Simulation summary

Crystal & Space group & measured & Theory & Volume per atom [A^3/atom] \\
\hline
Zn2Si2AsP3 & C2, no. 5 & - & r²SCAN & 20 \\
Cu2HgSiSeS3 & Cm, no. 8 & - & HSEsol & 20 \\
Sc2SnO2 & I4/mmm & - & r2SCAN+rVV10 & 17 \\
Y3CSb & Cmcm, no. 63 & - & rev-vdW-DF2 & 23 \\
Al(IO3)3 & P6_3, no. 173 & - & HSE06 & 14 \\
Lu2(CN2)3 & R32, no. 155 & volume 15.16 Å³/atom (293 K, diffraction) & r2SCAN+rVV10 & 15 \\
FeZrSbO6 & P312, no. 149 & - & r²SCAN & 12 \\
La3Cu4Ga4 & Immm & - & r²SCAN & 21 \\
BaTe3 & P-421m & - & HSE06 & 36 \\
KAgSe & P4/nmm & volume 25.84 Å³/atom (diffraction) & r²SCAN & 26 \\
Mg6SiO8 & Fm-3m & - & r²SCAN & 10 \\
FeAsTe & P21/c & - & r2SCAN+rVV10 & 18 \\
YCoNi & Imma, no. 74 & - & r²SCAN & 15 \\
PuIn2Sb & P4/mmm, no. 123 & - & r²SCAN & 26 \\
AuGaO2 & P6_3/mmc, no. 194 & - & r²SCAN & 12 \\
Ca2ScPt7P3 & I-4m2, no. 119 & - & r²SCAN & 17 \\
Sc6HO & P-31c, no. 163 & - & r²SCAN & 18 \\
Al3Se2S2 & C2/m, no. 12 & - & r²SCAN & 19 \\
ScNb3C4 & Cmmm, no. 65 & - & r²SCAN & 11 \\
Co3AuSb12 & R-3 & - & r2SCAN+rVV10 & 24 \\
CdZn2S3 & Cc, no. 9 & - & r²SCAN & 21 \\
Ba4In2Te2S5 & P4/mbm, no. 127 & - & r2SCAN+rVV10 & 30 \\
CaNiIn2 & Cmcm & - & r²SCAN & 21 \\
ZnAlBS4 & I-4 & - & HSE06 & 19 \\